DFT results

According to r2SCAN+rVV10, PbC2O4 [C2/c] (-0.8% isotropic strain within the (010) plane) has a strain energy per atom of 0.516 meV/atom and a mean in-plane stress σ_∥ (positive = tensile) of -0.579 GPa.
According to r²SCAN, Ir2PdPtFe6 [P4mm] (remark: not the ground state; doubtful: it relaxed to a cell whose proportions differ from the given one's by over 8%) has an E_f of -0.13 eV atom⁻¹.
According to PET-OMat-S (machine-learned potential), CuPdPt2Sc4 [R-3m] (remark: without LO-TO splitting) has a highest phonon wavenumber at q = 0 (without LO–TO splitting) of 242 1/cm.
According to PBEsol, Mn2STe [Pmc2_1] (cell parameters taken from Mg2STe) has a magnetic moment of 2.49 μB per atom.
At the PBEsol+SOC level, HfCe2N2S2 [I4/mmm] shows a magnetic moment of 0.26 μB per atom.
At the MACE-MPA-0 (machine-learned potential) level, Ir2Si [Fm-3m] shows a B_0 of 227 GPa.
At the rVV10 level, Bi2SbGaS6 [R3m] (under 6 GPa) shows an average volume per atom of 22.0 A^3/atom.
At the PBEsol level, Ga3Cu12Ge [Fmm2] (+1% biaxial strain parallel to (100), zero out-of-plane strain) shows a density of electronic states g(E) within roughly 0.4 eV on either side of the Fermi level of 0.303 states/eV per atom, a strain energy per atom of 2.269 meV/atom and a mean in-plane stress σ_∥ (positive = tensile) of 3.231 GPa.
According to r²SCAN, Zr4Cr3C2N5 [R3m] has a density of electronic states g(E) within roughly 0.4 eV on either side of the Fermi level of 0.324 states/eV per atom, a spin polarisation in the vicinity of the Fermi level of 29.45 % and a max. atomic spin moment m_s of 2.782 μ_B.
At the PBEsol level, CaCuO2 [Pmmn] shows an average volume per atom of 11.4 A^3/atom.
At the PBEsol level, Al3In2P4Sb [Imm2] (cell parameters taken from In2Al3As4Sb) shows a Debye characteristic temperature from elastic data of 346.5 K.
In experiments on NaSbTe2 (alloy, Fm-3m), the band gap is 0.47 eV. According to HSE06, NaSbTe2 [P1] (ordering with P1 symmetry, 58% of pairs unlike) has a calculated band gap of 1.13 eV.